When the (11-20) surface of CsLi2BiBr6 (R-3) (6.9 Å film) is calculated with HISS, the VBM depth below vacuum is 7.8 eV.
When ScRhCuAl (F-43m) is calculated with PBEsol, the DOS near E$_F$ (about ±0.2 eV) is 0.553 states/eV per atom, the mean magnitude of the group velocity on the Fermi surface is 5.366 10⁵ m/s, the isotropic shear modulus μ (Hill approximation) is 49.71 GPa, the E$_{Hill}$ is 133.8 GPa, the c$_{11}$ is 186.0 GPa and the c$_{12}$ is 124.4 GPa.
We ran PET-OMAD-S (machine-learned potential) on a (0 1 0)-oriented surface of Sr$_5$N$_2$S$_2$ (C2/m, #12) (9.7 Å thin film) and found that its γ$_{surf}$ is 0.6 J/m².
When β′-MoO3 (P21/c) is calculated with r²SCAN, the lattice parameter a is 7.189 Å, the length of lattice vector b is 7.626 Å, the unit-cell edge length c is 10.54 Å and the cell angle beta (conventional cell) is 131.9 °. When MoO3 (P21/c) is measured, a = 7.425 Å (neutron powder diffraction, on the paper's own axes).
When NbVSn$_2$S$_6$Se$_2$ (Cm, #8) is calculated with HSE06, the calculated band gap is 0.6 eV.
When a (1 0 0)-oriented surface of Ga$_2$AsSb (Pmn2$_1$, #31) (10.4 Å thin film) is calculated with HSE06, the calculated band gap is 1.2 eV. Measurements on bulk GaAs0.5Sb0.5 (alloy, F-43m) find a band gap of 0.81 eV.
When a (100) surface slab of Pt$_3$Ni (thickness ≈ 8 Å) is calculated with HSE06, the calculated band gap is 0.0 eV.
When Fe$_{12}$Al$_3$Ga (Imm2, #44) is calculated with PET-OMat-S (machine-learned potential), the average volume per atom is 12 Å3/atom.
We ran SevenNet-0 (machine-learned potential) on ScTaCo$_2$Bi$_2$ (Pmn2$_1$, #31) and found that its isotropic shear modulus μ (Hill approximation) is 32.39 GPa, its E$_{Hill}$ is 88.86 GPa, its Poisson's ratio ν$_H$ in the Hill approximation is 0.372, its longitudinal acoustic velocity (polycrystalline average) is 3.837 km/s, its transverse elastic wave velocity in the polycrystal is 1.733 km/s and its Debye temperature from elastic wave velocities is 216.0 K.
We ran HSE06 on a (1 0 1)-oriented surface of MgZr$_3$Co$_2$ (P4/mmm, #123) (11.8 Å thin film) and found that its magnetic moment is 0.3 μB per atom.
We ran r²SCAN+D3(BJ) on Po3Bi2 (R-3m) and found that its average volume per atom is 37 Å3/atom.
We ran vdW-DF2 on beta-PdCu and found that its DOS near E$_F$ (about ±0.4 eV) is 1.127 states/eV per atom.
We ran r²SCAN on a (1 0 0)-oriented surface of BaSn$_2$Ge$_2$ (I4/mmm, #139) (4.9 Å thin film) and found that its γ$_{surf}$ is 0.4 J/m².
We ran rev-vdW-DF2 on the (110) surface of TiWN (I41md) (4.5 Å film) and found that its DOS near E$_F$ (about ±0.2 eV) is 0.943 states/eV per atom.
When Ru$_2$CuAl$_3$ (P4/mmm, #123) is calculated with PBEsol, the average volume per atom is 13 Å3/atom.
When Hf$_4$GeC$_2$S (P$\bar{6}$m2, #187) is calculated with r²SCAN, the DOS near E$_F$ (about ±0.4 eV) is 0.288 states/eV per atom.
When a neutral Se vacancy (site 1 of 2) in Pt2S2SeTe (Cm) (36-atom cell) is calculated with LDA, the DOS near E$_F$ (about ±0.4 eV) is 0.291 states/eV per atom.
When N substituting for O (site 1 of 3) in FeSeO4 (Pmn21) (12.5% N) is calculated with r²SCAN+rVV10 (remark: not the ground state), the total spin magnetic moment of the cell is 9 μB and the maximum site-projected spin moment is 3.798 μB.
When a (1 1 0)-oriented surface of Au$_4$Ag$_3$Al (P4/mmm, #123) (4.2 Å thin film) is calculated with PBEsol, the workfunction is 4.8 eV.
When the (001) surface of CsTl2NbTe4 (I-42m) (4.5 Å film) is calculated with HSE06, the calculated direct band gap is 2.631 eV.
We ran PBEsol on a neutral native S interstitial in CoNi$_5$S$_8$ (I$\bar{4}$m2, #119) (28-atom supercell) and found that its DOS near E$_F$ (about ±0.4 eV) is 0.562 states/eV per atom.
When a Rb-for-K substitution in KBe$_2$BO$_3$F$_2$ (R32, #155) (substitution level 1/4) is calculated with HSE06@PBE, the calculated widest band gap in the vicinity of the Fermi level is 8.106 eV and the calculated gap between the highest occupied and lowest unoccupied levels is 8.106 eV. When undoped KBe2BO3F2 (R32) is measured, the optical gap is 8.45 eV (UV absorption edge).
We ran MS-PBEl on a (1 0 0)-oriented surface of SrNbIr (P4/nmm, #129) (11.3 Å thin film) (remark: doubtful: it includes the strain energy of another functional's geometry) and found that its γ$_{surf}$ is 1.3 J/m².
When an Y-for-Ti substitution in 211 MAX phase Ti$_2$AlC (substitution level 1/16) is calculated with r²SCAN, the lattice parameter a is 3.087 Å, the unit-cell edge length c is 13.86 Å, the doped-site bond distance d$_{avg}$, averaged over the 3 nearest neighbours is 2.362 Å and the ΔV/V (per-atom volumes) is 3.178 %.
We ran HSEsol on β-SrHN and found that its calculated direct band gap is 3.087 eV.
We ran r²SCAN on a (1 0 0)-oriented surface of triiron aluminide (I4/mmm, #139) (10.0 Å thin film) and found that its workfunction is 4.8 eV.
When a (110) surface slab of Ti$_2$FeIn (around 8 Å in thickness, indices relative to the ordered structure's axes, outermost In exchanged for Cd) is calculated with PBEsol, the DOS near E$_F$ (about ±0.2 eV) is 0.882 states/eV per atom.
We ran HSE06 on a (0 1 0)-oriented surface of Ba$_3$SiI$_2$ (Fddd, #70) (10.4 Å thin film) and found that its mean nearest-neighbor separation is 3.305 Å, its slab thickness between the outermost nuclei is 7.303 Å and its minimum distance between any two atoms is 3.054 Å.
When PbMn$_2$O$_6$ (P$\bar{3}$1m, #162) is calculated with r²SCAN (remark: not the ground state), the c$_{44}$ is 83.92 GPa, the maximum site-projected spin moment is 2.589 μB, the Poisson's ratio ν$_H$ in the Hill approximation is 0.292, the longitudinal acoustic velocity (polycrystalline average) is 6.554 km/s, the transverse elastic wave velocity in the polycrystal is 3.553 km/s and the Debye temperature from elastic wave velocities is 535.7 K.
When neutral antisite Se on the Pb sublattice (next to 4 Se and 2 Te) in Pb$_4$Se$_3$Te (Cmmm, #65) (32-atom supercell) is calculated with LC-ωPBE, the calculated widest band gap in the vicinity of the Fermi level is 4.282 eV and the calculated gap between the highest occupied and lowest unoccupied levels is 4.282 eV.
When W$_3$P$_2$N (R32, #155) is calculated with PBEsol, the calculated band gap is 0.0 eV.
When a Hf-for-Sc substitution (site 2 of 2) in YSc$_4$In$_2$N$_7$ (C2/m, #12) (substitution level 1/8) is calculated with HSE06, the calculated widest band gap in the vicinity of the Fermi level is 1.667 eV and the calculated gap between the highest occupied and lowest unoccupied levels is 0.000 eV.